{"compound": "CuGaSn", "space_group": "F-43m", "method": "DFT-PBEsol", "bulk modulus B [GPa]": 79}
{"compound": "Pt3Ni2Au", "space_group": "P4/mmm, tetragonal", "system": "pressure: 5 GPa", "method": "HISS", "net magnetic moment μ [μ_B/atom]": 0.57}
{"compound": "VSb4", "space_group": "C2/c, monoclinic", "method": "DFT-r2SCAN", "remark": "doubtful: it relaxed to a cell whose proportions differ from the given one's by over 8%", "longitudinal sound velocity vl (polycrystalline) [km s⁻¹]": 3.816, "vt (polycrystal) [km s⁻¹]": 2.231, "Debye temperature from elastic constants [K]": 240.1}
{"compound": "YAuGa", "space_group": "P6_3/mmc, hexagonal", "method": "DFT-PBEsol", "lowest ω_opt(Γ) (< 0 if imaginary) [cm⁻¹]": 28.64}
{"compound": "ordered Al0.25Ga0.75As0.5Sb0.5", "space_group": "C2, monoclinic", "method": "DFT-r2SCAN", "mean atomic volume [Å³/atom]": 25.7}
{"compound": "ordered Ag2PbSTe1.5Se0.5", "space_group": "P1, triclinic", "method": "DFT-PBEsol", "remark": "without LO-TO splitting", "top zone-centre optical mode [cm⁻¹]": 243}
{"compound": "SrTaNO2", "space_group": "P4mm, tetragonal", "method": "WC", "calculated energy band gap [eV]": 0.96, "measured": "SrTaNO2 (tetragonal perovskite, I4/mcm): band gap 2.1 eV (powder, diffuse reflectance)"}
{"compound": "ordered LiBa0.5Ca0.5Sb0.75As0.25", "space_group": "Cm, monoclinic", "method": "SCAN+rVV10", "directionally averaged hole effective mass (harmonic mean) [m_e]": 0.201}